Computed values

Li3TaNb2O9 (space group Cm) by HSE06@PBE => theoretical VBM–CBM gap 4.62 eV
Ge2Si3C3Sn2 (space group R3m) by PBEsol => density of states N(E) averaged over approximately E_F ± 0.2 eV 0.168 states/eV per atom
In2Ge2O7 (space group Fd-3m), -1% biaxial strain in the (110) plane by MACE-MPA-0 (machine-learned potential) => V/N 10.8 Å3/atom; vs experimental value: unstrained In2Ge2O7 (C2/m): volume 12.54 Å³/atom (diffraction)
Zr2WC3 (space group I4/mmm) by MACE-MPA-0 (machine-learned potential) => wavenumber of the lowest-lying optical phonon at the Brillouin zone centre (negative if imaginary) 97.67 1/cm
monoclinic InNbP2Cl2 (space group P2/m), using the InNbP2Br2 cell parameters by PBE+D3(BJ) => avg. NN distance r_NN 2.511 Å, ⟨d⟩ from the Cl site to its 2 NNs 2.536 Å
triclinic Ag2H6SeSO10 (space group P1) by PBE0@PBE => theoretical VBM–CBM gap 4.41 eV
zinc-blende InAs (space group F-43m), +3.6% shear strain between [001] and [110] by LDA => strain energy E_s 4.002 meV atom⁻¹, σ_shear 1.327 GPa
trigonal Hg6SSe2Te3 (space group P3m1) by Stillinger-Weber (force field) => V/N 30.2 Å3/atom
AgPt2YO4 (space group I4/mmm) by PBEsol => density of states N(E) averaged over approximately E_F ± 0.2 eV 0.734 states/eV per atom
Ta3CoGa2C (space group Fd-3m) by PBE => maximum site-projected spin moment 0.000 μB
Pb2HfTiO6 (space group P4mm) by mBJ => directionally averaged hole effective mass (harmonic mean) 0.657 m0
trigonal Bi5SbS6 (space group P3m1) by PBE+D3(BJ) => formation energy -0.35 eV atom⁻¹
cubic CsKAgBiBr6 (space group F-43m), +2.25% equibiaxial strain in (110), other strain components zero by PET-MAD-S 1.6 (machine-learned potential) => strain energy E_s 5.502 meV atom⁻¹, mean biaxial stress (tension positive) 1.017 GPa
monoclinic Cs2CdZnO3 (space group Pc) by SevenNet-l3i5+D3(BJ) (machine-learned potential) => formation energy -1.20 eV atom⁻¹
orthorhombic Pb2TiZrO6 (space group Amm2) by PBEsol => directionally averaged hole effective mass (harmonic mean) 0.544 m0
monoclinic ordered Mg0.125Zn0.875O (space group Cm), +3% axial strain along [100] at fixed cross-section by PBE+D3(BJ) => electron effective mass 0.18 m0
hexagonal tungsten(IV) sulfide (space group P63/mmc) by r2SCAN (remark: doubtful: it includes the strain energy of another functional's geometry) => formation energy -0.93 eV atom⁻¹; vs experimental value: formation enthalpy -259.4 kJ/mol (thermochemical tables)
cubic titanium monosilicide (space group Fm-3m) by MACE-MPA-0 (machine-learned potential) => K_0 114 GPa
InGa2P3 (space group P3m1) by PBEsol => density 4.405 g/cm^3, avg. NN distance r_NN 2.386 Å, unit-cell edge length a 3.934 Å, cell parameter along the c axis 19.54 Å, ⟨d⟩ from the P site to its 4 NNs 2.422 Å
cadmium dichloride, 2D form, biaxially strained in plane by +2% by HSE06 => theoretical lowest direct bandgap 5.467 eV
Mg3ZnSe4 (space group Cmmm) by r2SCAN (remark: doubtful) => directionally averaged hole effective mass (harmonic mean) 0.599 m0
hexagonal tungsten mononitride (space group P63mc) by r2SCAN+rVV10 (remark: doubtful: it includes the strain energy of another functional's geometry) => ΔE relative to the NiAs-type structure 129.9 meV atom⁻¹
pyrite-type ruthenium diselenide by LDA => modulus of rigidity (Hill average) 104.3 GPa, Hill Young's modulus E_H 259.2 GPa, elastic tensor component C11 353.5 GPa, elastic tensor component C12 75.33 GPa, elastic tensor component C44 85.89 GPa
orthorhombic ordered Mg0.25Zn0.75O (space group Amm2), -1.2% isotropic strain within the (010) plane by PBE+D3(BJ) => electron effective mass 0.23 m0
wurtzite cadmium monoxide by PBE => V/N 17.2 Å3/atom; vs experimental value: CdO (Fm-3m): volume 12.95 Å³/atom (diffraction)
trigonal TiSn3S7Se (space group P3m1) by PET-MAD-S 1.6+D3(BJ) (machine-learned potential) => formation energy -0.80 eV atom⁻¹
InGa2AlSb4 (space group Pm) by PET-OMAD-S (machine-learned potential) => modulus of rigidity (Hill average) 24.42 GPa, Hill Young's modulus E_H 62.52 GPa, Poisson's ratio from the Hill-averaged bulk and shear moduli 0.280, empirical-model Hv 3.688 GPa, longitudinal wave velocity of the polycrystalline aggregate 3.882 km/s, polycrystalline shear wave velocity 2.147 km/s
FeS, sheet, +0.75% uniaxial strain in its plane, at right angles to a shortest lattice vector by SevenNet-l3i5 (machine-learned potential) => strain energy E_s 0.395 meV atom⁻¹, 2D uniaxial stress σ (positive in tension) 0.539 N/m
orthorhombic Sr3LaCr2O8 (space group Amm2) by PBE+U => magnetic moment per atom 0.07 μB per atom
Pb2TiSnO6 (space group P4/mmm) by PBE => density 8.506 g/cm^3, avg. NN distance r_NN 2.164 Å, unit-cell edge length a 5.706 Å, cell parameter along the c axis 4.059 Å, ⟨d⟩ from the Pb site to its 12 NNs 2.859 Å
Mn3Fe5 (space group Cmm2) by LDA => density of states N(E) averaged over approximately E_F ± 0.2 eV 1.409 states/eV per atom, spin polarization near E_F 33.97 %, maximum site-projected spin moment 2.065 μB
monoclinic In2GaAl3N6 (space group Cm) by SevenNet-0 (machine-learned potential) => V/N 12.5 Å3/atom